rhombohedral Cd2Zn3S2Se3 in R3m, No. 160; PET-OMat-S (machine-learned potential); atomic volume 24.6 Å³/atom
tetragonal zinc aluminum selenide (ZnAl2Se4) in I-42m, No. 121, biaxially strained by +2% in the (110) plane; r²SCAN; atomic volume 24.8 Å³/atom; vs measured: unstrained ZnAl2Se4 (I-4): volume = 23.58 Å³/atom (diffraction)
BaMgOPo in P63mc, +1% biaxial strain in the (0001) plane; PET-MAD-S 1.6 (machine-learned potential); atomic volume 28.5 Å³/atom
tetragonal lead diselenide (PbSe2) in P42/mnm, No. 136; r²SCAN; atomic volume 31.0 Å³/atom
tetragonal ZrTaGa4Al6 in I-42m, No. 121; HSE; atomic volume 17.5 Å³/atom
rhombohedral CsReCl6 in R-3, No. 148; r2SCAN+D3(BJ)-ATM; atomic volume 27.8 Å³/atom
trigonal Sn2TiS3Se3 in P3m1, No. 156, at a pressure of 2 GPa; r2SCAN+D3(BJ); atomic volume 22.1 Å³/atom
RbBrF6 in R-3m; rMS-RPBEl; atomic volume 20.5 Å³/atom
α-LiMgP; PET-OMAD-S (machine-learned potential); atomic volume 17.7 Å³/atom
cubic AgSb in Fm-3m, No. 225; GGA-PBEsol; atomic volume 22.8 Å³/atom
rhombohedral Al2PAs in R3m, No. 160, biaxially strained by +0.75% in the (0001) plane; LDA; atomic volume 21.6 Å³/atom
trigonal RbScTe2 in P-3m1, No. 164; LDA; atomic volume 32.0 Å³/atom
Nb2Mo4RuPt in Pmmm; GGA-PBEsol; atomic volume 15.6 Å³/atom
rhombohedral In4NP2As in R3m, No. 160; r²SCAN; atomic volume 23.7 Å³/atom
cubic trimanganese silicide (Mn3Si) in Pm-3m, No. 221; r2SCAN+rVV10; atomic volume 11.9 Å³/atom; vs measured: Mn3Si (Fm-3m): volume = 11.71 Å³/atom (diffraction)
monoclinic Cu2HgSiSeS2Te in Cm, No. 8, -1% [100] uniaxial strain; r²SCAN; atomic volume 22.1 Å³/atom
trigonal rubidium tellurite (Rb2TeO3) in P321, No. 150, biaxially strained by +1.5% in the (0001) plane; r²SCAN; atomic volume 23.5 Å³/atom; vs measured: unstrained Rb2TeO3 (C2/m): volume = 22.73 Å³/atom (diffraction)
rhombohedral Ta2MoN3 in R32, No. 155; HSE; atomic volume 10.4 Å³/atom
monoclinic HgGa2PbBr4 in C2/m, No. 12; optB88-vdW; atomic volume 32.3 Å³/atom
rhombohedral HfNb3S6 in R-3, No. 148; MACE-MPA-0 (machine-learned potential); atomic volume 21.5 Å³/atom
Li2Tl2STe3 in C2, +1% biaxial strain in the (001) plane; rev-vdW-DF2; atomic volume 32.0 Å³/atom
tetragonal Mg6ZnO7 in I4/mmm, No. 139; GGA-PBEsol; atomic volume 9.4 Å³/atom
cubic ReGe in P213, No. 198; PET-OMat-S (machine-learned potential); atomic volume 15.1 Å³/atom
orthorhombic Ta2Ni in Fmmm, No. 69; HSEsol; atomic volume 15.0 Å³/atom; vs measured: Ta2Ni (I4/mcm): volume = 15.55 Å³/atom (diffraction)